With an optimally tuned hybrid with spin-orbit coupling, we obtain for Nb₂As₄O₁₅ [#4] a calculated VBM–CBM gap of 6.83 eV. Calculations on ordered Cu₃Ta₀.₅Nb₀.₅Te₄ [#115] with r²SCAN yield a formation energy of -0.34 eV/atom. Calculations on Fe₃Pd₅ [#65] with r²SCAN yield an elastic shear modulus of 66 GPa and a Young's modulus of 177 GPa. Calculations on ScSF [#59] with HSE yield a calculated VBM–CBM gap of 2.65 eV. With HSE, we obtain for C4P2F12 [P-1] a calculated min. direct gap of 5.28 eV. Calculations on Sr₉Ca₁₇CdO₂₇ [#160] with G0W0 with spin-orbit coupling yield a calculated VBM–CBM gap of 5.93 eV. Calculations on LaCOB(130) surface [#8] with r²SCAN yield a surface energy per unit area of 1.02 J m-2. With r²SCAN+rVV10, we obtain for a Niᵢ center in Nd₃SbTe₂ [#71] (remark: 4f moments left out) a single-atom nickel binding energy in the host of -0.38 eV, a relaxation volume of one Ni interstitial of 3.7 Å3 and a change in total magnetic moment of the cell on adding one Ni atom of 0.00 μB. With r²SCAN, we obtain for Cd₂TeO₅ [#14] a net magnetic moment μ of 0.00 μ_B/atom. Calculations on Sn5SbTe4 [I4/mmm] with r²SCAN+rVV10 yield a crystal elongation from the Wulff construction of 1, a flatness of the equilibrium crystal shape of 1.13, a Wulff area fraction of the main facet family of 26 %, a weighted surface energy of the Wulff shape of 0.38 J m-2, a formation energy ΔE_f for a 5 nm crystallite of -0.118 eV/atom and a sphericity of the Wulff shape of 0.93. With r²SCAN, we obtain for Al₁₆Ti₇TcO₄₀ [#42] a mean atomic volume of 10.2 Å3/atom. With HSE06+D3, we obtain for LaBiOS₂ [#129] a calculated VBM–CBM gap of 1.17 eV. When it is measured, the band gap is 1.0 eV (tetragonal layered, CeOBiS2 type, powder, diffuse reflectance). With DFT-LDA, we obtain for the (130) surface of Zr3InN [Cmcm] a WF of 3.95 eV. Calculations on chalcopyrite cadmium tin phosphide [#122] with r²SCAN yield a formation energy of the most stable exchange antisite pair of 0.96 eV. With r²SCAN, we obtain for Ti2VPd [Fm-3m] a net magnetic moment μ of 0.30 μ_B/atom. With r²SCAN, we obtain for UHf₂N₄ [#63] an elastic shear modulus of 140 GPa and a Young's modulus of 350 GPa.